Calculated properties

Lu2O2S [P-3m1] was studied in DFT (r2SCAN), where its average volume per atom equals 15.5 Å3/atom.

ZnHf(BO3)2 [R-3] was studied in DFT (r2SCAN), where its average volume per atom equals 9.8 Å3/atom.

Li2MnF5 [C2/m] was studied in r2SCAN+U, where its average volume per atom equals 11.0 Å3/atom. Experimentally, Li2MnF5 (C2/c) has a volume of 10.62 Å³/atom (diffraction).

TeO2 [Pmc21] was studied in r2SCAN+rVV10, where its average volume per atom equals 15.1 Å3/atom. In the lab, TeO2 (P41212) shows a volume of 14.66 Å³/atom (diffraction).

Sc3BN [Imm2] was studied in DFT (r2SCAN), where its average volume per atom equals 15.8 Å3/atom.

AlTh2SiN5 [Ima2] was studied in DFT (r2SCAN), where its average volume per atom equals 12.5 Å3/atom.

Within r2SCAN+rVV10, Li2IrPt [P-6m2] is found to have an average volume per atom of 13.2 Å3/atom.

Within r2SCAN+rVV10, Sr2NbO4 [Pbam] is found to have an average volume per atom of 14.5 Å3/atom.

Within r2SCAN+D4, AuSbTe [P3m1] is found to have an average volume per atom of 25.3 Å3/atom.

La2W3O12 [C2/c] was studied in DFT (r2SCAN), where its average volume per atom equals 15.2 Å3/atom.

BN9 [R3] was studied in r2SCAN+D4, where its average volume per atom equals 16.4 Å3/atom.

Sr3LaSbTe3 [P4/mmm] was studied in r2SCAN+rVV10, where its average volume per atom equals 36.4 Å3/atom.

LaIr2In6Ga3 [P6/mmm] was studied in DFT-PBEsol, where its average volume per atom equals 21.2 Å3/atom.

Li2ZnTi3O8 [R3m] was studied in DFT (r2SCAN), where its average volume per atom equals 10.4 Å3/atom.

Within DFT (r2SCAN), Sr2ZnO3 [Cmc21] is found to have an average volume per atom of 17.1 Å3/atom.

CaICl3 [Cm] was studied in r2SCAN+rVV10, where its average volume per atom equals 30.8 Å3/atom.